[r2SCAN] Hf3TiFe8 (R3m), +1.5% biaxial strain in the (10-10) plane (remark: doubtful): V/N = 14.5 Å^3/atom
[PBEsol+D3(BJ)-ATM] CO2 (P42/mnm), at 4 GPa: V/N = 11.3 Å^3/atom; vs expt.: CO2 (Pa-3) at ambient pressure: volume = 14.82 Å³/atom (150 K, diffraction)
[HSE06] monoclinic C2Lu2N4O (C2/c), (001) plane strained biaxially by -1.5%: V/N = 11.1 Å^3/atom
[PBEsol] rhombohedral AuPt3Sb8 (R-3): V/N = 23.0 Å^3/atom
[r2SCAN] tetragonal CCl6TeZn6 (P4/mmm): V/N = 19.3 Å^3/atom
[PBEsol] monoclinic Au7Cr3 (C2/m) (remark: not the ground state): V/N = 16.4 Å^3/atom
[HSE06] monoclinic Ge4NiPt3 (Pm): V/N = 15.5 Å^3/atom
[PBEsol] rhombohedral Al2Ga4InSb7 (R3m), (0001) plane strained biaxially by -3%: V/N = 28.4 Å^3/atom
[PBEsol] fcc Fe (Fm-3m), under uniaxial strain of -1% in the [110] direction: V/N = 9.8 Å^3/atom; vs expt.: unstrained Fe (Fm-3m): volume = 11.89 Å³/atom (diffraction)
[HSE06+D3(BJ)] triclinic C8H8O2Te2 (P-1), under an applied pressure of 6 GPa: V/N = 8.9 Å^3/atom
[PBEsol] monoclinic Ag2MgMnO4 (P2/m), (001) plane strained biaxially by -1.5%: V/N = 11.4 Å^3/atom
[HSE06] monoclinic Al2In4Y3 (C2/m): V/N = 23.7 Å^3/atom
[HSE06] tetragonal BaO4Ru (I4_1/amd): V/N = 18.9 Å^3/atom
[r2SCAN+rVV10] hexagonal Cu2Ga2HfZr (P-6m2), 25% unlike-species pairs, P-6m2 ordering: V/N = 16.1 Å^3/atom
[PBEsol] RhSn2 (I4/mcm): V/N = 19.4 Å^3/atom; vs expt.: volume = 19.37 Å³/atom (diffraction)
[PBEsol] SnGeO4 (Cmmm), +2.4% biaxial strain in the (100) plane: V/N = 11.2 Å^3/atom